Calculated properties

silicon dioxide (I-4), (110) surface, 6.3 Å film; PBE+D3(BJ); calculated Eg 3.42 eV [experiment: bulk SiO2 (amorphous, fused silica): band gap = 8.9 eV]
Bi4 Se1 Te5 (Pm), ultrathin sheet, 2 layers; PBE0@PBE; calculated Eg 1.40 eV
FeSb2 (Pnnm), (001) surface, 8.3 Å film; DFT-PBE; calculated Eg 0.00 eV [experiment: bulk FeSb2 (marcasite, Pnnm): band gap = 0.03 eV (single crystal, electrical resistivity)]
Al3 N2 P1 (Cmc21); PBE+D3(BJ); calculated Eg 2.55 eV
Au1 Ti4 Zn1 (C2/m); WC; calculated Eg 0.00 eV
Ga1 In3 S1 Se3 (Cm), ultrathin sheet, 2 layers; HSEsol; calculated Eg 1.85 eV
P1 Pb1 Te3 (R-3), ultrathin sheet, 1 layer; r²SCAN+rVV10; calculated Eg 1.34 eV
Ba2ZrSnO6 (P4/mmm); HSE06@PBE; calculated Eg 5.19 eV [experiment: BaZr0.5Sn0.5O3 (alloy, Pm-3m): band gap = 4.2 eV (UV-vis diffuse reflectance at room temperature)]
B3 Ga1 In2 N3 P3 (P31m); PBE+D3(BJ) (remark: doubtful: the gap is so narrow that the bands may be crossed or inverted); calculated Eg 0.07 eV
alpha-gallium(III) oxide, (0001) surface, 6.7 Å film; DFT (LDA); calculated Eg 3.02 eV [experiment: bulk Ga2O3 (α, corundum, R-3c): band gap = 5.1 eV]
orthorhombic germanium monosulfide, ultrathin sheet, 4 layers; HSE06@PBE; calculated Eg 1.90 eV [experiment: GeS (Pnma): band gap = 1.6 eV (nanostructure, 60 layers, absorption edge)]
InGaSSe (R3m), sheet, 4 layers; PBE+D3; calculated Eg 0.79 eV
Co1 Ir2 (C2/c), (001) surface, 10.8 Å film; DFT-PBEsol; calculated Eg 0.00 eV
rhombohedral Sb2Se3 (R-3m), sheet, 3 layers; rev-vdW-DF2 (remark: doubtful: the gap is so narrow that the bands may be crossed or inverted); calculated Eg 0.13 eV [experiment: bulk Sb2Se3 (phase not stated): band gap = 1.2 eV (direct, approximate value)]
boron arsenide (Fmm2), ultrathin sheet, 1 layer; DFT-PBE; calculated Eg 0.77 eV [experiment: bulk BAs (zincblende, F-43m): band gap = 1.83 eV (single crystal, UV-Vis transmission)]
Ga1 In1 N2 (Cm); HSE06@PBE; calculated Eg 1.32 eV [experiment: In0.5Ga0.5N (alloy, wurtzite, P63mc): band gap = 1.75 eV (film, 295 K, optical absorption)]
Bi2 Ge2 Se5 (P-3m1); rev-vdW-DF2; calculated Eg 0.30 eV
beta-TaNO, (010) surface, 5.0 Å film; HSE06@PBE; calculated Eg 1.72 eV [experiment: bulk TaNO (P21/c): band gap = 2.5 eV]
BiSbTe3 (R3m), sheet, 2 layers; PBE0@PBE; calculated Eg 1.14 eV
S5 Te1 W3 (Cm), ultrathin sheet, 1 layer; HSE06@PBE; calculated Eg 2.14 eV
orthorhombic strontium fluoride, (010) surface, 3.8 Å film; HSE06@PBE; calculated Eg 8.89 eV
Au2 K1 Rb1 (Fm-3m), (110) surface, 14.5 Å film; DFT-HSE06; calculated Eg 0.66 eV
HfZrO4 (I41/a), (110) surface, 3.6 Å film; DFT-PBEsol; calculated Eg 3.69 eV
antimony(III) telluride (Pnma), ultrathin sheet, 2 layers; DFT (LDA) (remark: doubtful); calculated Eg 0.53 eV [experiment: bulk Sb2Te3 (R-3m): band gap = 0.28 eV]
Mo1 Sn2 (P6222); HSEsol (remark: doubtful: the step to a band edge, which was taken from another method's bands, may not hold here); calculated Eg 0.75 eV
magnesia (Fm-3m); DFT-PBE; calculated Eg 4.85 eV [experiment: band gap = 8.0 eV (probably optical gap)]
chi-WCo3, (0001) surface, 4.0 Å film; DFT-PBE; calculated Eg 0.00 eV
Sb2 Se2 Te1, ultrathin sheet; optB86b-vdW; calculated Eg 0.75 eV
cubic aluminum nitride (F-43m); HSE06@PBE; calculated Eg 4.65 eV [experiment: band gap = 5.34 eV (zinc blende, indirect)]
scandium aluminate (R-3), (11-20) surface, 10.0 Å film; DFT-PBE; calculated Eg 3.50 eV
w-indium(III) nitride, (11-20) surface, 5.4 Å film; r²SCAN0; calculated Eg 2.05 eV [experiment: bulk InN (wurtzite, P63mc): band gap = 0.7 eV (298 K, approximate)]
copper indium oxide (P3m1), (11-20) surface, 8.6 Å film; r²SCAN+SOC; calculated Eg 0.00 eV